Simulation summary

crystal, space group, system, experimental value, method, remark, result
Ga3AlBN5, R3m, -, -, PBEsol, -, harmonic mean of the directional hole effective masses 0.562 m_e; GH 60.05 GPa; E_Hill 164.4 GPa; single-crystal elastic constant C11 268.4 GPa; single-crystal elastic constant C12 226.0 GPa
InGa2Al2N5, R3m, -, -, HSE06, -, cell volume per atom 11.8 Å³/atom
FeCo3, R-3m, -, -, r²SCAN, -, net spin moment 2.06 μB per atom
CoAgTe4, P2/m, at 1 GPa, -, r²SCAN, -, cell volume per atom 25.2 Å³/atom
hcp Ni, -, shear strain of +1.5% between the [1-100] and [11-20] directions, "unstrained Ni (Fm-3m): ordered moment 0.62 μB (for Ni, neutron scattering)", LDA, -, density of states within about 0.2 eV of the Fermi energy 1.976 states/eV per atom; average electron speed at the Fermi level 2.009 10⁵ m/s; degree of spin polarisation around EF -82.11 %; highest spin moment of any atom 0.640 μB
θ-TaN, P-6m2, +0.75% equibiaxial strain in (10-10), -, HSE06, without LO-TO splitting, highest phonon wavenumber at q = 0 (without LO–TO splitting) 551 cm-1
Cu2TeI6, R-3, -, -, HSE06+D3, -, calculated VBM–CBM gap 2.11 eV
Ta2W5, R-3m, -, -, RPA@r2SCAN, -, enthalpy of formation -0.08 eV/atom
BaRhCoP2, I-4m2, -, -, PBEsol, -, single-crystal elastic constant C33 130.0 GPa; single-crystal elastic constant C44 48.82 GPa; νH 0.263; isotropic aggregate VP 5.022 km s⁻¹; transverse wave speed cT in a polycrystalline solid 2.848 km s⁻¹; Debye temperature from elastic constants 358.7 K
Mn3ZnS2Te2, R3m, -, -, N12, not the ground state; doubtful: it includes the strain energy of another functional's geometry, enthalpy of formation -0.03 eV/atom
CsBrF2, P6_3/mmc, -, -, LDA, doubtful: it includes the strain energy of another functional's geometry, enthalpy of formation -2.03 eV/atom
InAl4As2Sb3, Cm, -, -, PBEsol, doubtful, harmonic mean of the directional hole effective masses 0.159 m_e
rocksalt YN, Fm-3m, uniaxial strain ε = +3% along [001], "unstrained YN (Fm-3m): smallest direct gap 1.45 eV (powder, optical absorption edge)", QSGW, -, calculated minimum direct band gap 1.860 eV
VSeBr, P2_1/m, at 6 gigapascals, -, r2SCAN+D3(BJ)+SOC, -, net spin moment 0.67 μB per atom
skippenite (Bi2Se2Te), R-3m, -, volume 29.43 Å³/atom (diffraction), PET-OMat-S+D3(BJ) (machine-learned potential), -, cell volume per atom 30.1 Å³/atom
SrMgCu2Zn2, P-3m1, -, -, PET-OMat-S (machine-learned potential), -, cell volume per atom 19.8 Å³/atom
VNi6Cd, P4/mmm, -, -, PET-OMat-S (machine-learned potential), -, enthalpy of formation -0.09 eV/atom
NbRhSb, F-43m, -, -, PBEsol, -, softest optical mode frequency at q = 0 (negative if unstable) 173.5 cm-1; mean linear expansion coefficient α at 300 K 7.966 ×10⁻⁶ K⁻¹; Grüneisen γ(300 K) 1.932
K2SrCd2S4, C2/m, lattice fixed to that of K2SrZn2S4, -, SCAN0, -, calculated minimum direct band gap 3.756 eV
Sc6CuAuIn4, I4/mmm, -3% equibiaxial strain in (001), -, MACE-MPA-0 (machine-learned potential), -, strain energy Es 7.100 meV atom⁻¹; mean in-plane stress σ∥ (positive = tensile) -1.922 GPa
tetragonal BaPbO3, -, +1% equibiaxial strain in (100), -, PBEsol, -, softest optical mode frequency at q = 0 (negative if unstable) -62.23 cm-1
Te2O3F2, P-1, +1% equibiaxial strain in (001), -, HSE06+D3(BJ), -, calculated VBM–CBM gap 4.79 eV
Zr3MoRu2Si3, Amm2, -, -, PET-OMat-S (machine-learned potential), -, enthalpy of formation -0.86 eV/atom
InTaO4, Cmmm, "ε_biax = +4.5% in the (001) plane, all other strains zero", -, HSE06, -, calculated minimum direct band gap 3.762 eV; strain energy Es 55.89 meV atom⁻¹; mean in-plane stress σ∥ (positive = tensile) 14.75 GPa
KNaCdSe2, I-4m2, -, -, r²SCAN, without LO-TO splitting, highest phonon wavenumber at q = 0 (without LO–TO splitting) 248 cm-1
Ba2SrO3, Cmcm, -, -, LDA, -, enthalpy of formation -2.94 eV/atom
BN, Fmm2, +1% equibiaxial strain in (010), "unstrained BN (hexagonal, P63/mmc): band gap 6.0 eV (direct)", rev-vdW-DF2, -, calculated VBM–CBM gap 3.30 eV
Sc6As2PSe3, C2/m, -, -, HSE06, -, cell volume per atom 19.9 Å³/atom
Ba4Se3Te, I4/mmm, uniaxial strain ε = -0.5% along [110], -, WC, -, cell volume per atom 37.0 Å³/atom
TiV3, P4/mmm, -, -, HSE06, doubtful: it includes the strain energy of another functional's geometry, enthalpy of formation 0.13 eV/atom
PbCdSn2Te4, P2/m, uniaxial strain ε = -0.8% along [001], -, r²SCAN, -, a-axis length 7.759 Å; b-axis lattice constant 4.504 Å; length of lattice vector c 7.725 Å; ρ_calc 6.967 g cm⁻³; mean nearest-neighbor separation 3.136 Å; shortest Te–X distance (X in the first shell) 3.101 Å
ScZrGa, P4/nmm, -, -, r²SCAN, -, density of states within about 0.2 eV of the Fermi energy 0.716 states/eV per atom; polarization-averaged intraband plasma energy 3.195 eV; intraband plasma energy for polarisation parallel to the basal plane 3.698 eV; intraband plasma energy for polarisation parallel to the c axis 1.809 eV; (ρλ)_avg over directions 18.21 10⁻¹⁶ Ω m²; product of resistivity and electron mean free path in the ab plane 13.77 10⁻¹⁶ Ω m²